First-principles data

Task: estimate the r²SCAN+U+rVV10 result for CrSnF₇ [P2₁/c].
Answer: largest site-resolved magnetic moment 2.39 μB, saturation magnetic polarisation Js 0.00 T and energy of the lowest non-ferromagnetic order relative to the ferromagnetic state -5 meV per magnetic atom

Q: What does r²SCAN give for SrNdCo₃ [Cmc2₁] (remark: 4f moments left out)?
A: The largest site-resolved magnetic moment is 1.66 μB, the saturation magnetic polarisation Js is 0.00 T, the abs(P(EF)) is 0.00 % and the energy of the lowest non-ferromagnetic order relative to the ferromagnetic state is -40.2 meV per magnetic atom.

Task: estimate the r²SCAN+U result for AlV₂O₄ [Imma] (remark: the magnetic order is undecided).
Answer: largest site-resolved magnetic moment 2.07 μB, saturation magnetic polarisation Js 0.00 T and energy of the lowest non-ferromagnetic order relative to the ferromagnetic state -54 meV per magnetic atom

Task: estimate the r²SCAN result for TiMn₂ [R3̄m].
Answer: largest site-resolved magnetic moment 2.59 μB, saturation magnetic polarisation Js 0.51 T and abs(P(EF)) 9 %

Task: estimate the r²SCAN result for SrCoMnN₂ [Pmmn] (remark: the magnetic order is undecided).
Answer: largest site-resolved magnetic moment 2.65 μB, saturation magnetic polarisation Js 0.40 T, abs(P(EF)) 35 % and energy of the lowest non-ferromagnetic order relative to the ferromagnetic state -16 meV per magnetic atom

Q: What does r²SCAN give for GeTcO₄ [P2/c]?
A: The largest site-resolved magnetic moment is 1.58 μB, the saturation magnetic polarisation Js is 0.00 T and the energy of the lowest non-ferromagnetic order relative to the ferromagnetic state is -129 meV per magnetic atom.

Task: estimate the r²SCAN+rVV10 result for CoGaTaS₅ [P2₁/m].
Answer: largest site-resolved magnetic moment 1.77 μB, saturation magnetic polarisation Js 0.00 T, abs(P(EF)) 0.00 % and energy of the lowest non-ferromagnetic order relative to the ferromagnetic state -11 meV per magnetic atom

Task: estimate the r²SCAN result for Cr₂V₃S₄ [Cm].
Answer: largest site-resolved magnetic moment 3.17 μB, saturation magnetic polarisation Js 0.00 T and abs(P(EF)) 0.00 %

Task: estimate the r²SCAN+U+rVV10 result for CrRuF₈ [P1̄].
Answer: largest site-resolved magnetic moment 2.03 μB, saturation magnetic polarisation Js 0.00 T, abs(P(EF)) 100 % and energy of the lowest non-ferromagnetic order relative to the ferromagnetic state -60 meV per magnetic atom

Q: What does r²SCAN+U+rVV10 give for Bi₂NiO₅ [Pna2₁]?
A: The largest site-resolved magnetic moment is 1.65 μB, the saturation magnetic polarisation Js is 0.00 T and the energy of the lowest non-ferromagnetic order relative to the ferromagnetic state is -41 meV per magnetic atom.

Task: estimate the r²SCAN result for Na₂NiScO₄ [P1̄] (remark: the magnetic order is undecided).
Answer: largest site-resolved magnetic moment 0.87 μB, saturation magnetic polarisation Js 0.00 T and energy of the lowest non-ferromagnetic order relative to the ferromagnetic state -1 meV per magnetic atom

Task: estimate the r²SCAN+U result for Li₂WTcO₆ [R3].
Answer: largest site-resolved magnetic moment 1.65 μB, saturation magnetic polarisation Js 0.00 T and energy of the lowest non-ferromagnetic order relative to the ferromagnetic state -1 meV per magnetic atom

In the lab, Ba2CoO4 (P21/c) shows an ordered moment of 2.69 μB (for Co, at 5 K, by neutron diffraction, on a single crystal).
Q: What does r²SCAN give for Ba₂CoO₄ [P2₁/c]?
A: The largest site-resolved magnetic moment is 2.90 μB, the saturation magnetic polarisation Js is 0.00 T and the energy of the lowest non-ferromagnetic order relative to the ferromagnetic state is -12 meV per magnetic atom.

Task: estimate the r²SCAN result for CaCuNiTe₃ [Cmcm].
Answer: largest site-resolved magnetic moment 0.96 μB, saturation magnetic polarisation Js 0.00 T, abs(P(EF)) 0.00 % and energy of the lowest non-ferromagnetic order relative to the ferromagnetic state -71 meV per magnetic atom

Q: What does r²SCAN give for TcAg₂Zn [Fm3̄m]?
A: The largest site-resolved magnetic moment is 2.46 μB, the saturation magnetic polarisation Js is 0.48 T, the abs(P(EF)) is 1 % and the energy of the lowest non-ferromagnetic order relative to the ferromagnetic state is 126 meV per magnetic atom.

Q: What does r²SCAN+U give for TiGeMoO₆ [Cmmm]?
A: The largest site-resolved magnetic moment is 1.07 μB, the saturation magnetic polarisation Js is 0.00 T and the energy of the lowest non-ferromagnetic order relative to the ferromagnetic state is -82 meV per magnetic atom.

Task: estimate the r²SCAN result for FeN [P4₂/mmc].
Answer: largest site-resolved magnetic moment 3.07 μB, saturation magnetic polarisation Js 0.00 T and energy of the lowest non-ferromagnetic order relative to the ferromagnetic state -179.5 meV per magnetic atom

Task: estimate the r²SCAN+U result for KTi₂F₇ [I4/mmm].
Answer: largest site-resolved magnetic moment 0.66 μB, saturation magnetic polarisation Js 0.00 T and energy of the lowest non-ferromagnetic order relative to the ferromagnetic state -15 meV per magnetic atom

Q: What does r²SCAN+rVV10 give for NiC [P3̄m1] (remark: the magnetic order is undecided)?
A: The largest site-resolved magnetic moment is 0.86 μB, the saturation magnetic polarisation Js is 0.45 T, the abs(P(EF)) is 71 % and the energy of the lowest non-ferromagnetic order relative to the ferromagnetic state is 0.0 meV per magnetic atom.

Q: What does r²SCAN give for VPt2Al3 [R-3m]?
A: The largest site-resolved magnetic moment is 2.17 μB, the saturation magnetic polarisation Js is 0.17 T, the abs(P(EF)) is 22 % and the energy of the lowest non-ferromagnetic order relative to the ferromagnetic state is -18 meV per magnetic atom.

Task: estimate the r²SCAN result for MnAl₃N₄ [P4̄m2].
Answer: largest site-resolved magnetic moment 3.18 μB, saturation magnetic polarisation Js 0.00 T, abs(P(EF)) 0.00 % and energy of the lowest non-ferromagnetic order relative to the ferromagnetic state -18 meV per magnetic atom

Q: What does r²SCAN+rVV10 give for VOSe [P1] (remark: the magnetic order is undecided)?
A: The largest site-resolved magnetic moment is 1.28 μB, the saturation magnetic polarisation Js is 0.25 T, the abs(P(EF)) is 40 % and the energy of the lowest non-ferromagnetic order relative to the ferromagnetic state is 0.0 meV per magnetic atom.

Q: What does r²SCAN give for Li6TiSi [P4/nmm]?
A: The largest site-resolved magnetic moment is 0.68 μB, the saturation magnetic polarisation Js is 0.00 T, the abs(P(EF)) is 0.00 % and the energy of the lowest non-ferromagnetic order relative to the ferromagnetic state is -11 meV per magnetic atom.

Q: What does r²SCAN+rVV10 give for CrVSbTe₃ [Pmn2₁] (remark: the magnetic order is undecided)?
A: The largest site-resolved magnetic moment is 3.20 μB, the saturation magnetic polarisation Js is 0.45 T, the abs(P(EF)) is 23 % and the energy of the lowest non-ferromagnetic order relative to the ferromagnetic state is 2 meV per magnetic atom.